Calculated properties

A (10-10) film of Ti (about 13 Å thick, with Ta for the outermost Ti) was studied in DFT (PBE), where its density of states within about 0.2 eV of the Fermi level equals 1.417 states/eV per atom.

Within DFT (PBE), the (11-20) face of CuGa2SiN4 (P-6m2, hexagonal) (film thickness 6.4 Å) is found to have a density of states within about 0.2 eV of the Fermi level of 0.315 states/eV per atom.

Within DFT (PBE), the (100) face of TaMo (Cmmm, orthorhombic) (film thickness 6.4 Å) is found to have a density of states within about 0.2 eV of the Fermi level of 1.742 states/eV per atom.

The (100) surface of IrPtO4 (P-421m) (4.6 Å film) was studied in DFT (PBE), where its density of states within about 0.2 eV of the Fermi level equals 0.812 states/eV per atom.

Within DFT (PBE), the (110) face of body-centered cubic potassium (film thickness 14.9 Å) is found to have a density of states within about 0.2 eV of the Fermi level of 0.903 states/eV per atom.

A thin (11-20)-oriented layer of AlCu (~8 Å thick ({110} of the parent cubic lattice), outermost Cu replaced by Rh) was studied in DFT (PBE) (remark: doubtful), where its density of states within about 0.2 eV of the Fermi level equals 0.419 states/eV per atom.

Within DFT (PBEsol), Cu2Sb-type manganese aluminum germanide (P4/nmm, tetragonal) is found to have a density of states within about 0.2 eV of the Fermi level of 0.607 states/eV per atom, a spin polarisation near the Fermi level of -38.18 % and a largest spin moment on one atom of 1.808 μB. As measured, it has an ordered moment of 1.4 μB (powder, for Mn, neutron diffraction).

AgCuAl2 (Imm2, orthorhombic) was studied in PBE+D4, where its density of states within about 0.2 eV of the Fermi level equals 0.256 states/eV per atom and its mean Fermi velocity equals 9.073 10⁵ m/s.